Calculated properties

We ran DFT (PBEsol) on a sheet of WTe2 and found that its E$_{vac}$ − E$_{VBM}$ is 4.7 eV.
When an isolated sheet of PbS is calculated with DFT (PBEsol), the E$_{vac}$ − E$_{VBM}$ is 4.3 eV.
We ran WC on the (001) facet of TiO$_2$ (space group No. 62) (4.5 Å thick layer) and found that its E$_{vac}$ − E$_{VBM}$ is 6.0 eV. Experiment gives TiO2 (P42/mnm) an ionisation energy of 7.36 eV (single crystal, (001) face, photoelectron spectroscopy).
We ran DFT (PBE) on the (001) facet of rock salt AlN (6.1 Å thick layer) and found that its E$_{vac}$ − E$_{VBM}$ is 4.9 eV. Experimentally, AlN (P63mc) has an ionisation energy of 9.5 eV (air-exposed epitaxial film, unchanged after sputter and anneal, synchrotron ARUPS).
We ran rSCAN on a (0001) film of Rh2S3 (about 8 Å thick, with Al for the outermost Rh) and found that its E$_{vac}$ − E$_{VBM}$ is 6.5 eV.
We ran r2SCAN meta-GGA on an isolated sheet of WSSe (space group No. 164) (4L) and found that its E$_{vac}$ − E$_{VBM}$ is 4.6 eV.
We ran DFT (PBE) on the (11-20) facet of ordered InP$_{0.5}$As$_{0.5}$ (space group No. 160) (8.6 Å thick layer) and found that its E$_{vac}$ − E$_{VBM}$ is 5.1 eV.
When the (100) facet of SnHfO$_4$ (space group No. 65) (6.8 Å thick layer) is calculated with DFT (PBE), the E$_{vac}$ − E$_{VBM}$ is 7.7 eV.